Computed values

compound & space group & case & method & remark & result & experiment \\
\hline
SnBiSbTe4 & R3m & - & r²SCAN+rVV10 & - & m$_h$* (harmonic average over directions) 0.070 m₀ & - \\
Bi$_4$SeS$_3$I$_4$ & Pm & - & GLLB-SC & doubtful & m$_h$* (harmonic average over directions) 2.892 m₀ & - \\
Sr2MnO4 & I4/mmm & (001) surface, 6.3 Å film & MACE-MPA-0 (machine-learned potential) & not the ground state & surface energy σ 0.53 J m⁻² & - \\
NiCuAl$_3$ & P3m1 & cadmium substitutional on aluminum (next to 6 Al, 2 Cu and 3 Ni), on 1 of 18 sublattice sites & GGA-PBE & - & substitution energy E$_{sub}$ 0.90 eV & - \\
PbSnO$_3$ & R3c & neutral tin antisite on the lead site, 30 atoms per supercell, pure elements as reference & GGA-PBEsol & - & defect formation enthalpy ΔH$_f$ 0.23 eV & - \\
SnSSe & P3m1 & - & HSEsol & - & computed band-gap energy 1.20 eV & SnSSe (alloy, P-3m1): band gap = 1.59 eV (nanostructure, diffuse reflectance) \\
AlN & - & (001)-oriented film, ~8 Å thick, outermost Al replaced by Ga & r²SCAN & - & electron affinity 3.03 eV & - \\
(101) TaP$_4$ surface & P4/mmm & 10.8 Å slab & r²SCAN & - & vacuum work function 4.75 eV & - \\